{"formula": "RuSn2", "sg": "I4/mcm", "xc": "r²SCAN+rVV10", "density of states within about 0.2 eV of the Fermi level [states/eV per atom]": 0.566}
{"formula": "RuRh2", "sg": "P-3m1", "xc": "SCAN", "density of states within about 0.2 eV of the Fermi level [states/eV per atom]": 1.001, "mean Fermi velocity [10⁵ m/s]": 5.768}
{"formula": "Fe3Si", "sg": "Fm-3m", "xc": "BLYP", "density of states within about 0.2 eV of the Fermi level [states/eV per atom]": 0.716, "mean Fermi velocity [10⁵ m/s]": 2.886, "spin polarisation near the Fermi level [%]": -22.19, "largest spin moment on one atom [μB]": 2.495, "experimental value": "ordered moment 2.4 μB (for Fe)"}
{"formula": "alpha-VIr", "case": "-0.5% strain applied along the [100] axis", "xc": "WC", "remark": "doubtful: the average over energy may be far from the value at the Fermi level itself, and can even change the other way", "density of states within about 0.2 eV of the Fermi level [states/eV per atom]": 0.638}
{"formula": "Y2NiZn", "sg": "P4/mmm", "case": "using the Y2AuZn cell parameters", "xc": "HSE", "density of states within about 0.2 eV of the Fermi level [states/eV per atom]": 0.544, "mean Fermi velocity [10⁵ m/s]": 5.299}
{"formula": "GaGe", "sg": "Cm", "xc": "HSE", "density of states within about 0.2 eV of the Fermi level [states/eV per atom]": 0.199, "mean Fermi velocity [10⁵ m/s]": 10.99}
{"formula": "B11 TiAg", "sg": "P4/nmm", "xc": "GGA-PBEsol", "remark": "doubtful", "density of states within about 0.2 eV of the Fermi level [states/eV per atom]": 0.564, "mean Fermi velocity [10⁵ m/s]": 2.446}
{"formula": "Hf2ZrTiN4", "sg": "P-6m2", "xc": "TM", "density of states within about 0.2 eV of the Fermi level [states/eV per atom]": 0.278}
{"formula": "Zr2BTe", "sg": "R-3m", "xc": "SOGGA", "density of states within about 0.2 eV of the Fermi level [states/eV per atom]": 0.455, "mean Fermi velocity [10⁵ m/s]": 4.855}
{"formula": "AuPd2In3", "sg": "P4/mmm", "xc": "r²SCAN", "density of states within about 0.2 eV of the Fermi level [states/eV per atom]": 0.307, "Drude plasma energy (mean over directions) [eV]": 7.130, "Drude plasma energy (in the basal plane) [eV]": 7.398, "Drude plasma energy (along c) [eV]": 6.562, "resistivity times mean free path, ρλ (mean over directions) [10⁻¹⁶ Ω m²]": 11.39, "resistivity times mean free path, ρλ (in the basal plane) [10⁻¹⁶ Ω m²]": 10.85}
{"formula": "Ge3C", "sg": "R-3m", "case": "+2.4% biaxial strain in the (0001) plane", "xc": "LAK", "density of states within about 0.2 eV of the Fermi level [states/eV per atom]": 0.045}
{"formula": "CaY2InC", "sg": "P4/mmm", "xc": "LDA (VWN)", "density of states within about 0.2 eV of the Fermi level [states/eV per atom]": 0.970}